Computed values

tin telluride (space group Pnma, no. 62) by r2SCAN+rVV10 → formation energy -0.3 eV per atom [measured: SnTe (Fm-3m): formation enthalpy = -60.6 kJ/mol (give or take 0.043, at 298 K, by mass spectrometry of the vapour)]